DFT results

BiCuOSe [P4/nmm, no. 129] / BEEF-vdW / volume: 18.3 Å³ per atom
MgAl2O4 spinel [Fd-3m] / revPBE+D3 / volume: 9.5 Å³ per atom; vs experiment: volume = 9.87 Å³/atom (diffraction)